compound	space group	case	method	remark	result	experiment
LiAgGa2S4	I-42m	-	HSE06	-	calculated bandgap 2.6 eV	-
InZr2Ti	P4/mmm	-	OFR2	-	calculated bandgap 0.0 eV	-
Sc2O2S	P-3m1	-1.5% axial strain in the [0001] direction	PBEsol	-	lowest zone-centre optic mode frequency (negative when imaginary) 197.2 cm^-1; average lattice thermal conductivity at 300 K 16.63 W m⁻¹ K⁻¹; in-plane (⊥ c) lattice thermal conductivity at 300 K 18.20 W m⁻¹ K⁻¹; κL along the c axis at 300 K 13.51 W m⁻¹ K⁻¹; isotropic average of the lattice thermal conductivity tensor at 300 K in the absence of isotopic disorder 16.78 W m⁻¹ K⁻¹	-
BaPdZn2Si	I4mm	shear strain of +1.5% between the [110] and [001] directions	PBEsol	-	lowest zone-centre optic mode frequency (negative when imaginary) 76.68 cm^-1	-
ScSbF6	C2/m	-	r2SCAN	-	electron band mass 1.02 m₀	-
CdHgZn3Te5	R3m	-	PBEsol	without LO-TO splitting	highest-frequency Γ mode without LO–TO splitting 192 cm^-1	-
kesterite Ag2ZnGeS4	I-4	-	HSE12	-	calculated bandgap 2.5 eV	Ag2ZnGeS4 (phase not stated): band gap = 2.5 eV (powder)
CdPbTeO6	P312	-	PBEsol	doubtful	static dielectric constant κ 14	-
Li2SnGeS4	Cm	-	r2SCAN	-	ΔEf -0.9 eV per atom	-
NaCoO2	P4/nmm	-	r2SCAN	not the ground state; doubtful: two programs disagree under PBEsol	lowest zone-centre optic mode frequency (negative when imaginary) 102.2 cm^-1	-
CsKRbLaI6	R3	-	HSE06	-	mass density 3.429 g/cm^3; mean nearest-neighbour distance 3.333 Å; unit-cell edge length a 8.968 Å; c lattice constant 24.15 Å; average distance d_avg from Rb to the 6 nearest atoms 3.750 Å; average distance d_avg from K to the 6 nearest atoms 3.574 Å	-
Rh2In3	P-3m1	-0.8% uniaxial strain along [0001]	PBEsol+DMFT	-	calculated bandgap 0.0 eV	-
In2AlNSb2	I-4m2	-	HSE06	doubtful: the cell is unstable against strain in DFT	C44 33.44 GPa; νH 0.309; empirical-model Hv 4.354 GPa; polycrystalline longitudinal sound velocity 4.322 km/s; polycrystalline shear wave velocity 2.271 km/s; Debye characteristic temperature from elastic data 257.0 K	-
GaAl4PSb4	R3m	-	MS-PBEl	-	volume per atom 28 Å³ per atom	-
HfIr	P4/mmm	-	HSE06	-	ΔEf -1.0 eV per atom	HfIr (phase not stated): formation enthalpy = -196.1 kJ/mol, or -1.016 eV/atom (crystal structure not reported)
Cu2GeSeTe2	Cm	-	r2SCAN	-	volume per atom 25 Å³ per atom	-
Li2ZnSiS4	I-4	-	r2SCAN	-	volume per atom 19 Å³ per atom	-
GdOs2Si2	I4/mmm	-	LDA	-	net spin moment 0.0 Bohr magnetons per atom	-
LiMgAgTe2	I-4m2	-	r2SCAN	-	mass density 4.641 g/cm^3; mean nearest-neighbour distance 3.001 Å; unit-cell edge length a 4.348 Å; c lattice constant 14.93 Å; mean distance d_avg of the 8 nearest atoms from the Li site 3.610 Å	-
MgCdHg2S4	I-42m	-	PET-OMAD-S (machine-learned potential)	-	arithmetic mean of the Voigt and Reuss shear moduli 16.51 GPa; Young's modulus E in the Hill approximation 45.26 GPa; C11 71.29 GPa; C12 52.67 GPa; C13 52.13 GPa; C33 68.08 GPa	-
Ca6SeTe2S3	C2	-	r2SCAN+D3(BJ)-ATM	-	ΔEf -2.3 eV per atom	-
LaSeF	P-6m2	-	r2SCAN	-	volume per atom 21 Å³ per atom	-
TlBiS2	R3m	-	PBEsol	-	volume per atom 26 Å³ per atom	TlBiS2 (R-3m): volume = 26.59 Å³/atom (295 K, diffraction)
In4NAs3	Amm2	-2.25% biaxial strain in the (001) plane	MACE-MPA-0 (machine-learned potential)	-	ΔE vs. the undeformed cell 4.822 meV/atom; average in-plane stress (σxx + σyy)/2 (tensile > 0) -1.369 GPa	-